Calculated properties

cubic CsK2Sb
functional: DFT-PBE
computed least direct gap: 0.86 eV
experiment: band gap = 1.0 eV

antiperovskite Sc3InC [Pm-3m]
functional: DFT-r2SCAN
energy of formation: -0.81 eV/atom

Ni2O3 [R-3c]
functional: DFT-r2SCAN
energy of formation: -1.07 eV/atom
experiment: Ni2O3 (phase not stated): formation enthalpy = -489.5 kJ/mol

CuMnF6 [P-1]
functional: DFT-PBE
energy of formation: -2.02 eV/atom

demartinite (K2SiF6)
functional: DFT-HSE06
computed band gap: 9.63 eV
experiment: K2SiF6 (Fm-3m): optical gap = 9.6 eV (powder, 7.3 K, exciton peak in synchrotron VUV luminescence excitation spectrum)

Li2SnSiSe4 [I-42m]
functional: r2SCAN+rVV10
density: 4.38 g/cm³
energy above competing phases: 27 meV/atom
cohesive energy: 3.63 eV/atom

Ti2OsCu3Al2 [Pn-3m]
functional: DFT-PBE
net moment: 0.00 μB/atom

BaSiB2O6 [P21/c]
functional: DFT-r2SCAN
volume: 11.6 Å³/atom